Calculated properties

Formula & Symmetry & System & Functional & Remark & Result & lab value \\
\hline
As3 Cd2 Ge2 P1 & C2 & - & r²SCAN+D3(BJ) & - & CBM effective mass 0.03 m_0 & - \\
In7Te10 & R32 & +1.5% biaxial strain in the (0001) plane & DFT-r2SCAN & - & calculated band-gap energy 1.31 eV & - \\
Ag2 Ba1 Se3 Sn1 Te1 & P1 & -1% (001) biaxial strain & DFT-PBEsol & - & strain energy per atom 0.868 meV atom⁻¹; avg. in-plane stress (+ = tension) -0.457 GPa & - \\
Nb1 Pd4 Ti1 & C2/m & lattice parameters set to TiVPd$_{4}$ values & DFT-PBEsol & - & bulk modulus B$_{0}$ 258 GPa & - \\
C$_{4}$H$_{8}$N$_{2}$O$_{4}$ & C2/m & at 2 GPa & HSE06+D3 & - & average volume per atom 8.6 Å3/atom & C4H8N2O4 (C2/m) at ambient pressure: volume 9.35 Å³/atom (diffraction) \\
Al1 Cu1 S2 & P1 & - & DFT-r2SCAN & - & 50th-percentile optical transition energy 6.523 eV; energy per atom referenced to the I$\bar{4}$2d atomic arrangement 60.20 meV atom⁻¹ & - \\
F3 Fe1 Na1 & Cmcm & uniaxial strain ε = +1% along [010] & DFT (LDA) & - & average volume per atom 10.8 Å3/atom & unstrained F3 Fe1 Na1 (Cmcm): volume 11.95 Å³/atom (300 K, diffraction) \\
Hf2 Mo1 Se4 Te2 & P$\bar{6}$m2 & - & rev-vdW-DF2 & - & average volume per atom 25.5 Å3/atom & - \\
Al1 Co3 Mo2 & Cmmm & - & SevenNet-l3i5 (machine-learned potential) & - & average volume per atom 12.8 Å3/atom & - \\
Pb1 Te4 Zn3 & I$\bar{4}$2m & - & DFT-PBEsol & - & reciprocal of the direction-averaged inverse hole effective mass 0.522 m_0; elastic constant C$_{11}$ 54.16 GPa; elastic constant C$_{12}$ 36.29 GPa; elastic constant C$_{13}$ 36.26 GPa; elastic constant C$_{33}$ 50.48 GPa & - \\
Al3 Ga1 Mg2 O8 & R3m & -1.2% (10$\bar{1}$0) biaxial strain & DFT-PBEsol & - & strain energy per atom 3.471 meV atom⁻¹; avg. in-plane stress (+ = tension) -4.561 GPa & - \\
Hg2 Mg1 Te4 Zn1 & R3m & - & MACE-MPA-0 (machine-learned potential) & - & formation energy from the elements -0.43 eV atom⁻¹ & - \\
ordered CdSe$_{0.75}$Te$_{0.25}$ & R3m & - & GW (G0W0@r²SCAN) & - & calculated band-gap energy 1.02 eV & - \\
Ir2 Mg1 Sn2 & Pmmn & - & DFT-PBEsol & - & density of states within about 0.2 eV of the Fermi energy 0.416 states/eV per atom; polycrystalline shear modulus in the Voigt-Reuss-Hill approximation 57.02 GPa; Young's modulus (Voigt–Reuss–Hill average) 150.6 GPa; ΔE relative to P$\bar{3}$m1 -19.15 meV atom⁻¹; Hill-averaged Poisson ratio 0.320; longitudinal wave speed c$_{L}$ in a polycrystal 4.329 km/s & - \\
VIrRhCo & Pmmm & - & DFT (LDA) & - & calculated band-gap energy 0.00 eV & - \\
Al1 W3 & P4/mmm & - & DFT (LDA) & doubtful: it includes the strain energy of another functional's geometry & formation energy from the elements 0.16 eV atom⁻¹ & - \\
Cu4 Se3 & I4$_{1}$/amd & - & MS-B86bl & doubtful: the average over energy may be far from the value at the Fermi level itself, and can even change the other way & density of states within about 0.4 eV of the Fermi energy 0.391 states/eV per atom & - \\
Cr1 Fe3 Ta4 & I4/mmm & I4/mmm-type order, 42% pairs of dissimilar atoms & DFT-r2SCAN & - & net spin moment 0.27 Bohr magnetons per atom & - \\
Cr4 Mn1 W1 & Pmma & - & PET-OMat-S (machine-learned potential) & - & polycrystalline shear modulus in the Voigt-Reuss-Hill approximation 82.39 GPa; Young's modulus (Voigt–Reuss–Hill average) 217.4 GPa; Hill-averaged Poisson ratio 0.320; longitudinal wave speed c$_{L}$ in a polycrystal 5.650 km/s; S-wave velocity of the polycrystalline material 2.909 km/s; Debye temperature from elastic constants 415.7 K & - \\
Be1 Mn1 Se2 & P$\bar{4}$m2 & ↑↑↓ spin order & PBEsol+SOC & - & net spin moment 0.42 Bohr magnetons per atom & - \\
Co2 La2 Ni1 Pt1 & Pmma & Pmma-type order, 100% pairs of dissimilar atoms & DFT-PBEsol & - & average volume per atom 19.2 Å3/atom & - \\
Co1 Gd1 Pb5 & P4/mmm & - & DFT-PBEsol & - & average volume per atom 25.4 Å3/atom & - \\
Sr2ZrSnO6 & C2/m & - & DFT-r2SCAN & - & mean Sn-site bond distance (CN = 6) 2.059 angstrom & - \\
C1 Co2 Pb2 Y2 & C2/m & - & DFT-r2SCAN & - & density of states within about 0.2 eV of the Fermi energy 0.604 states/eV per atom & - \\